DFT results

| compound | symmetry | functional | remark | highest phonon wavenumber at q = 0 (without LO–TO splitting) [cm⁻¹] | experimental value |
|---|---|---|---|---|---|
| TiZrO4 | Cmmm | SevenNet-0 (machine-learned potential) | without LO-TO splitting | 734 | TiZrO4 (zirconium titanate, Zr/Ti disordered, Pbcn): highest zone-centre phonon = 790 cm⁻¹ (powder, Raman spectroscopy) |
| MgO | P42/mnm | PET-OMat-S (machine-learned potential) | without LO-TO splitting | 596 | MgO (rocksalt, Fm-3m): highest zone-centre phonon = 396 cm⁻¹ (single crystal, 300 K, infrared spectroscopic ellipsometry) |